Computed values

1. BiCaI<sub>6</sub>K (space group P312): MACE-MPA-0 (machine-learned potential) mean atomic volume 49 A^3/atom
2. Al<sub>3</sub>InSe<sub>4</sub> (space group P6<sub>3</sub>mc), P = 4.5 GPa: r²SCAN+D3(BJ) mean atomic volume 23 A^3/atom
3. NbMoVCrC2 (space group P4mm): HSE06 mean atomic volume 11 A^3/atom
4. rock-salt GaP: r²SCAN mean atomic volume 17 A^3/atom; vs measured: GaP (F-43m): volume 20.24 Å³/atom (diffraction)
5. AlB2-type B<sub>2</sub>Zr, ε<sub>biax</sub> = +0.5% in the (10-10) plane: SCAN mean atomic volume 10 A^3/atom; vs measured: unstrained B2Zr (P6/mmm): volume 10.18 Å³/atom (diffraction)
6. Hg<sub>2</sub>S<sub>3</sub>Zn (space group Cc): HSE06 mean atomic volume 24 A^3/atom
7. Cs<sub>3</sub>RbTe<sub>2</sub> (space group P-4m2), ε<sub>biax</sub> = +0.75% in the (001) plane: PET-OMat-S (machine-learned potential) mean atomic volume 60 A^3/atom
8. Br<sub>4</sub>Cl<sub>2</sub>CsNaTe (space group C2): PBEsol mean atomic volume 39 A^3/atom
9. Be<sub>2</sub>Cd<sub>2</sub>S<sub>3</sub>Se (space group R3m), -1.5% axial strain in the [1-100] direction: PBEsol mean atomic volume 20 A^3/atom
10. Pd<sub>2</sub>PtSc<sub>3</sub> (space group P4/mmm): PBEsol mean atomic volume 17 A^3/atom
11. Cu<sub>4</sub>LiSc (space group F-43m): PBEsol mean atomic volume 14 A^3/atom
12. Ge<sub>3</sub>Si<sub>7</sub> (space group Imm2): PBEsol mean atomic volume 21 A^3/atom